Simulation summary

compound; space group; case; method; calculated bandgap [eV]; lab value
sinoite (disilicon dinitride oxide); -; -3.6% (010) biaxial strain; HSE06@PBE; 7.13; -
TiTe2; P63/mmc; -; optB88-vdW; 0.00; TiTe2 (P-3m1): band gap 0 eV (metallic, no gap)